| Crystal | Symmetry | System | experiment | Theory | Remark | Highest zone-center phonon frequency [cm⁻¹] |
|---|---|---|---|---|---|---|
| Na2Se | P-3m1 | - | - | r²SCAN | without LO-TO splitting | 188 |
| gamma-TiAl | P4/mmm | -1% uniaxial strain along [001] | - | EAM (force field) | without LO-TO splitting | 419 |
| Ta2PtPd | Cmmm | +0.5% biaxial strain in the (001) plane | - | optB88-vdW | without LO-TO splitting | 193 |
| monoclinic Ag2CdGeS3Se | Cm | - | - | DFT-LDA | without LO-TO splitting | 365 |
| monoclinic SrTaP2O8 | C2/m | - | - | GGA-PBEsol | without LO-TO splitting | 1174 |
| trigonal Sc2Hf3N4 | P-3m1 | - | - | GGA-PBEsol | without LO-TO splitting | 580 |
| tetragonal MgTaCo2 | P4/mmm | +1.6% biaxial strain in the (001) plane | - | HSE | doubtful; without LO-TO splitting | 270 |
| triclinic Cu2InBTe2Se2 | P1 | - | - | r²SCAN | without LO-TO splitting | 509 |
| trigonal Mo3S3Se2Te | P3m1 | +1.6% uniaxial strain along [1-100], other dimensions held | - | PET-OMAD-S+D3(BJ) (machine-learned potential) | without LO-TO splitting | 437 |
| β-PbO2 | P42/mnm | - | highest zone-centre phonon = 653 cm⁻¹ (Raman) | DFT-LDA | without LO-TO splitting | 639 |
| rhombohedral TiVMo2O6 | R3 | - | - | GGA-PBEsol | doubtful: it relaxed to a cell whose proportions differ from the given one's by over 8%; without LO-TO splitting | 622 |
| orthorhombic ordered In0.75Ga0.25P0.5As0.5 | Amm2 | +1.12% shear strain between [100] and [010] | - | r²SCAN | doubtful: the differences between the cells may be largely numerical noise or rounding; without LO-TO splitting | 328 |
| rhombohedral NaFeO3 | R-3c | - | - | HSE | not the ground state; without LO-TO splitting | 528 |
| hexagonal ordered Sc1.5Ga0.5YN3 | P-6m2 | - | - | GGA-PBEsol | without LO-TO splitting | 757 |
| trigonal Rh3Ge2 | P-3m1 | - | - | HSE | without LO-TO splitting | 266 |
| CaMgVI6 | P312 | - | - | MACE-MPA-0+D3(BJ) (machine-learned potential) | without LO-TO splitting | 236 |
| orthorhombic LuZnAl | Imma | - | - | GGA-PBEsol | without LO-TO splitting | 377 |
| tetragonal CrMn2Ni | P4/mmm | - | - | r²SCAN | doubtful; without LO-TO splitting | 254 |
| orthorhombic TaPd2 | Immm | - | - | GGA-PBEsol | without LO-TO splitting | 208 |
| tetragonal Zr3Pt4P4 | I-42m | - | - | PET-OMAD-S (machine-learned potential) | without LO-TO splitting | 400 |
| Ca4PSbBr2 | P2/m | - | - | r²SCAN | without LO-TO splitting | 259 |
| rhombohedral ordered Sc0.4In0.4Al0.2N | R3m | at 8 GPa | - | r²SCAN | without LO-TO splitting | 707 |
| rhombohedral VS2 | R-3m | - | VS2 (P-3m1): highest zone-centre phonon = 390 cm⁻¹ (powder, 5 K, far-infrared absorption in a CsI pellet) | HSE06+D3(BJ) | without LO-TO splitting | 444 |
| trigonal Hf3TaP4 | P3m1 | - | - | SevenNet-l3i5 (machine-learned potential) | without LO-TO splitting | 367 |
| tetragonal ordered Cs0.5Rb0.5LiSe | P4mm | - | - | SevenNet-l3i5 (machine-learned potential) | without LO-TO splitting | 313 |
| tetragonal CdIn2Se4 | P-42m | - | - | r²SCAN | without LO-TO splitting | 212 |
| cubic InZrCu4 | F-43m | - | - | GGA-PBEsol | without LO-TO splitting | 309 |
| trigonal BaMgAu2In2 | P-3m1 | - | - | r²SCAN | without LO-TO splitting | 185 |
| monoclinic GaAl3N3P | Cm | -3% biaxial strain in the (010) plane | - | PET-MAD-S 1.6 (machine-learned potential) | without LO-TO splitting | 698 |
| trigonal LaY2LuO6 | P3m1 | -1.5% biaxial strain in the (0001) plane | - | r²SCAN | without LO-TO splitting | 550 |
| hexagonal TaPdGe | P-6m2 | - | - | GGA-PBEsol | without LO-TO splitting | 251 |
| trigonal ordered GaTe0.25S0.75 | P3m1 | -0.75% biaxial strain in the (0001) plane | - | PET-MAD-S 1.6+D3(BJ) (machine-learned potential) | without LO-TO splitting | 349 |